Computed values

DD-RSH-CAM predicts that KSr2O6I (R-3) (-0.75% biaxial strain in the (11-20) plane) has a calculated band gap of 7.13 eV.
hybrid DFT (HSE06) gives ordered W0.75Mo0.25Se2 (P-6m2) (-2.4% biaxial strain in the (0001) plane) a calculated band gap of 1.48 eV.
DFT-PBEsol predicts that LaCu2BiO2Se2 (P4mm) (+1.5% biaxial strain in the (100) plane, other dimensions held) (remark: doubtful: the gap is so narrow that the bands may be crossed or inverted) has a calculated band gap of 0.08 eV.
r2SCAN+SOC gives Pd1 Zr2 (C2/m) a calculated band gap of 0.00 eV.
DFT-PBEsol gives ordered Mg0.75Zn0.25O (I-42m) a calculated band gap of 2.68 eV.
rVV10 gives Se6 Ti2 Zr1 (R-3) a calculated band gap of 0.00 eV.
r2SCANh gives stannite Cu2HgSnS4 (-0.75% biaxial strain in the (001) plane) a calculated band gap of 0.60 eV. As measured, unstrained Cu2HgSnS4 (I-42m) has an optical gap of 0.9 eV (at an unstated temperature).
HISS gives Ga2 Se1 Te2 (Imm2) (at 8 GPa) a calculated band gap of 1.48 eV. As measured, Ga2 Se1 Te2 (defect zincblende with ordered vacancy planes, F-43m) at ambient pressure has a band gap of 1.22 eV (optical transmission and reflectance).
hybrid DFT (HSE06) predicts that Al3 Ca2 Mg1 (R-3m) has a calculated band gap of 0.00 eV.
r2SCAN0 predicts that MgGeAs2 (I-42d) has a calculated band gap of 2.53 eV.
hybrid DFT (HSE06) gives ordered Ga0.5Al0.5As (Pmm2) (on the lattice of GaAlP2) a calculated band gap of 1.81 eV.
HSE06+D3 predicts that Cl1 I2 Sc1 (C2/m) has a calculated band gap of 3.27 eV.